Calculated properties

According to rVV10, NpRh2Ge2 [I4/mmm] has a net spin moment of 0.88 μB per atom.

According to HSE06, hexagonal Gd2O3 (-0.8% biaxial strain in the (11-20) plane) has a net spin moment of 2.80 μB per atom.

At the r2SCAN level, orthorhombic NiAl3Co4 [Immm] (on the lattice of Co4Pt3Ni) shows a net spin moment of 0.79 μB per atom.

At the PBEsol level, rhombohedral SmRbO2 [R-3m] (-1.5% uniaxial strain along [0001]) shows a net spin moment of 1.25 μB per atom.

According to PBEsol, MgY2FeO6 [C2/m] (at 6 GPa) has a net spin moment of 0.20 μB per atom.

According to LDA, B2 AlFe (-1% uniaxial strain along [110]) has a net spin moment of 0.32 μB per atom.

According to rSCAN, cubic CoCr3 [Pm-3n] has a net spin moment of 0.65 μB per atom.

According to HSE12s, tetragonal NiCo6Ru [P4/mmm] (remark: doubtful: the cell isn't fully relaxed) has a net spin moment of 1.95 μB per atom.

At the r2SCAN+rVV10 level, rhombohedral GaIrFe6 [R-3m] shows a net spin moment of 2.17 μB per atom.

According to mBEEF, tetragonal BiUTe [P4/nmm] (+2% biaxial strain in the (001) plane) has a net spin moment of 0.93 μB per atom. Experimentally, unstrained BiUTe (P4/nmm) has a saturation moment per atom of 0.7333 μB (single crystal, along c, 2 K, VSM magnetisation against field).

According to PBEsol, rhombohedral Fe3Y [R-3m] has a net spin moment of 1.21 μB per atom. Measurements on it find a saturation moment per atom of 1.25 μB.

At the PBEsol level, alpha-Fe (spins parallel) shows a net spin moment of 2.13 μB per atom. Measurements on Fe (bcc, Im-3m) find a saturation moment per atom of 2.2 μB (0 K).

According to PBEsol, monoclinic Ni4PdCo3 [Cm] has a net spin moment of 1.01 μB per atom.

According to PBEsol, monoclinic Pd3Fe5Pt2 [P2/m] (on the lattice of Mn2Fe5Pd3) has a net spin moment of 1.54 μB per atom.

According to OFR2, cubic AlFeOsTi [F-43m] (+1.2% biaxial strain in the (001) plane) has a net spin moment of 0.21 μB per atom.

According to r2SCAN+rVV10, orthorhombic Fe6NiCo [Cmmm] (+6.75% shear strain between [010] and [100]) has a net spin moment of 2.34 μB per atom.